PBE predicts that O6 Pb2 Ti1 Zr1 [P4mm] (uniaxial strain ε = -3% along [001]) has an energy relative to the unstrained cell of 1.701 meV/atom and a uniaxial stress, positive in tension of -1.261 GPa.
LDA gives Hg4 Pb1 S5 [Imm2] (+2% (100) biaxial strain) a volume of 26 Å³/atom.
r2SCAN gives ordered Ga₀.₇₅Al₀.₂₅P [P3m1] (constrained to the Ga₃AlAs₄ lattice) a hole mass (harmonic mean over directions) of 0.253 m_e.
PBE gives C2 Nb1 Si1 [P3m1] a density of states within about 0.2 eV of the Fermi level of 0.245 states/eV per atom.
MACE-MPA-0 (machine-learned potential) predicts that Cu1 La1 O1 Se1 [P4/nmm] (+2% (110) biaxial strain) has an energy relative to the unstrained cell of 5.380 meV/atom and a mean in-plane stress, positive in tension of 2.310 GPa.
r2SCAN predicts that O5 Sn1 W1 [Pmc2₁] (+2% [001] uniaxial strain, lateral dimensions fixed) has a calculated band gap of 1.8 eV.
LDA gives ordered Si₁.₅Ge₀.₅C [P3m1] (under an applied pressure of 6 GPa) a calculated band gap of 0.0 eV.
SevenNet-0 (machine-learned potential) predicts that MgZr2O5 [Cmcm] has a bulk modulus of 137 GPa.
r2SCAN+D3(BJ) gives S1 Se1 Ti1 [P3̄m1] a density of states within about 0.2 eV of the Fermi level of 0.216 states/eV per atom, a shear modulus (Hill average) of 29.14 GPa, a Young's modulus (Hill average) of 70.64 GPa, an elastic constant C11 of 136.7 GPa, an elastic constant C12 of 28.57 GPa and an elastic constant C13 of 11.77 GPa.
PBEsol predicts that Ni2Cu5 [C2/m] (+2.4% biaxial strain in the (001) plane) has a longest distance from Cu to its first shell of neighbours of 2.586 Å and a strain normal to the (001) plane of -2.865 %.
PBE predicts that C2 N2 Ti3 V1 [R3̄m] (uniaxial strain ε = -0.8% along [0001]) has a mean transverse strain of 0.193 %.
PBE0@PBE predicts that S1 Se1 Sn1 [P3m1] (+2.4% (0001) biaxial strain) has a calculated band gap of 1.9 eV. In the lab, S1 Se1 Sn1 (alloy, P-3m1) shows a band gap of 1.59 eV (nanostructure, diffuse reflectance).
EAM (force field) gives Au3 Co3 Fe2 [P4mm] (remark: doubtful: it relaxed to a cell whose proportions differ from the given one's by over 8%; without LO-TO splitting) a highest zone-center phonon of 264 cm-1.
revPBE gives a two-dimensional crystal of Cl2 In1 Te2 Y1 (+4.8% equibiaxial in-plane strain) an electron effective mass of 0.59 m_e.
r2SCAN predicts that CoNi3Ge2Si2 [Pm] (remark: doubtful: it includes the strain energy of another functional's geometry) has a formation energy of -0.3 eV/atom.
r2SCAN gives Mo1 Nb1 Se3 Te1 [P3m1] (+1.6% (0001) biaxial strain) a density of states within about 0.2 eV of the Fermi level of 0.535 states/eV per atom.